r²SCAN predicts that monoclinic As2BaO6 (C2/c, no. 15) (+1.5% strain along [001], no Poisson relaxation) (remark: doubtful) has a hole effective mass (harmonic mean over directions) of 2.125 m₀.
HSE06 gives monoclinic AsGa3In3N5 (Pm, no. 6) a formation energy from the elements of -0.07 eV/atom.
HSE06+D3(BJ) gives hexagonal Mo2NbSe4Te2 (P-6m2, no. 187) (+1.6% uniaxial deformation along [11-20]) a total magnetic moment per atom of 0.09 Bohr magnetons per atom.
r²SCAN predicts that trigonal CuNi2PdSn4 (P-3m1, no. 164) has a stiffness matrix element C33 of 168.5 GPa, a stiffness matrix element C44 of 72.63 GPa, a ν_VRH of 0.323, a vL (polycrystal) of 4.488 km s⁻¹, a transverse acoustic velocity vT in polycrystalline form of 2.295 km s⁻¹ and a Debye temperature (elastic) of 291.4 K.
HSE06 predicts that orthorhombic CuO2Sr (-2% uniaxial deformation along [010]) (remark: doubtful) has a theoretical bandgap energy of 0.42 eV. In experiments on unstrained CuO2Sr (Cmcm), the band gap is 1.42 eV (single crystal, 300 K, polarized absorption).
HSE06 gives monoclinic Au3PSSe3 (Cm, no. 8) (remark: doubtful: it relaxed to a cell whose proportions differ from the given one's by over 8%) a theoretical Eg (direct) of 1.520 eV and a hole effective mass (harmonic mean over directions) of 0.561 m₀.
PBEsol gives monoclinic O8Sr2Ta3 (C2/m, no. 12) a formation energy from the elements of -2.81 eV/atom.
SG4 predicts that rhombohedral Cl6PtRa (R-3m, no. 166) (biaxial ε∥ = -0.75%, (0001) plane) has an average volume per atom of 26.1 Å³/atom.
LAK gives monoclinic CHf2N (C2/m, no. 12) (under 1.5 GPa) a theoretical bandgap energy of 0.00 eV.
r²SCAN predicts that Ti2Ta3Nb3 (Immm) has a density of states N(E) averaged over approximately EF ± 0.2 eV of 1.383 states/eV per atom.
r²SCAN predicts that monoclinic CMo2P2Sr2 (C2/m, no. 12) (biaxial ε∥ = +1%, (100) plane) has a unit-cell parameter a of 11.55 Å, a b-axis length of 3.949 Å, a cell length c of 7.384 Å, a density ρ of 5.134 g/cm³, an average nearest-neighbour interatomic distance of 2.350 Å and a shortest bond length from Sr to its first coordination sphere of 2.852 Å.
r²SCAN predicts that BaRu2GeP (I4mm) has a formation energy from the elements of -0.80 eV/atom.
HSE06 gives orthorhombic Ag2BaSeSiTe3 (Cmm2, no. 35) a theoretical Eg (direct) of 1.023 eV and a hole effective mass (harmonic mean over directions) of 0.394 m₀.
HSE06 predicts that trigonal SZn (P3m1, no. 156) ((10-10) plane strained biaxially by +2%, remaining dimensions unchanged) has a theoretical bandgap energy of 3.15 eV. Experiment gives unstrained SZn (zincblende, F-43m) a band gap of 3.66 eV (300 K).
LDA predicts that tetragonal GeLi2MnSe4 (I-42m, no. 121) (remark: doubtful: it includes the strain energy of another functional's geometry) has a formation energy from the elements of -0.56 eV/atom.
r²SCAN gives Zr2PdCu3Al2 (P3m1) a density of states N(E) averaged over approximately EF ± 0.2 eV of 0.367 states/eV per atom.
PBEsol gives rhombohedral Fe3Si2 (R-3m, no. 166) (biaxial ε∥ = -1.5%, (0001) plane) a strain perpendicular to the (0001) plane of 0.954 %.
r²SCAN+rVV10 gives monoclinic C16H8Br2P2O2 (P21/c, no. 14) (remark: doubtful: the cells may differ in a second way, such as a distortion that only some of them made, so their differences needn't come from the stated change) an average volume per atom of 11.4 Å³/atom.
r²SCAN predicts that rhombohedral ordered Sc0.4In0.2Ga0.4N (R3m, no. 160) (under 3 GPa) has a unit-cell parameter a of 3.129 Å, a cell length c of 38.05 Å, a density ρ of 6.395 g/cm³, an average nearest-neighbour interatomic distance of 2.190 Å, a shortest bond length from Sc to its first coordination sphere of 2.209 Å and a distance from Sc to its farthest first-shell neighbor of 2.233 Å.
r²SCAN predicts that tetragonal HgLi2Se4Si (I-42m, no. 121) has a formation energy from the elements of -0.84 eV/atom.
PBEsol gives monoclinic Ba2Cd2Cu2Te5 (C2/m, no. 12) (remark: without LO-TO splitting) a top zone-centre optical mode of 164 cm^-1.
r²SCAN predicts that tetragonal Al2CoHf2Ir2Ni (P-4m2, no. 115) (+2% strain along [100], no Poisson relaxation) has an average nearest-neighbour interatomic distance of 2.673 Å, a shortest bond length from Ni to its first coordination sphere of 2.672 Å and a distance from Ni to its farthest first-shell neighbor of 2.737 Å.
RPA@r²SCAN predicts that tetragonal Nb5Ni (P4/mmm, no. 123) has a formation energy from the elements of -0.03 eV/atom.
PBEsol gives Ba6SSe3Te2 (C2/m) (-2.4% biaxial strain in the (100) plane, other dimensions held) a theoretical Eg (direct) of 1.453 eV.